{"compound": "TiMnRhGe", "space_group": "F-43m", "system": "(001) plane strained biaxially by +0.8%", "method": "hybrid DFT (HSE06)", "V/N [Å3/atom]": 13.2}
{"compound": "Cu3ZnGa2", "space_group": "P4/mmm", "method": "MACE-MPA-0 (machine-learned potential)", "V/N [Å3/atom]": 13.7}
{"compound": "Ti2V2CN3", "space_group": "Cmmm", "method": "PET-OMat-S (machine-learned potential)", "V/N [Å3/atom]": 9.3}
{"compound": "K2PbSe2O8", "space_group": "R-3m", "method": "r2SCAN-L", "V/N [Å3/atom]": 15.3}
{"compound": "BaPt", "space_group": "R-3m", "method": "DFT (r2SCAN)", "V/N [Å3/atom]": 38.3, "measured": "BaPt (P63/mmc): volume 30.01 Å³/atom (293 K, diffraction)"}
{"compound": "Ta2O5", "space_group": "Pmmn", "system": "+1.5% biaxial strain in the (001) plane", "method": "DFT (r2SCAN)", "V/N [Å3/atom]": 14.1, "measured": "unstrained Ta2O5 (Pmmm): volume 12.73 Å³/atom (diffraction)"}
{"compound": "Al2SeSBr2", "space_group": "P-1", "method": "r2SCAN+D3(BJ)-ATM", "V/N [Å3/atom]": 27.5}
{"compound": "BaAg2Sn2", "space_group": "I4/mmm", "system": "+1.5% biaxial strain in the (100) plane", "method": "TM", "V/N [Å3/atom]": 26.5, "measured": "unstrained BaAg2Sn2 (I4/mmm): volume 26.26 Å³/atom (diffraction)"}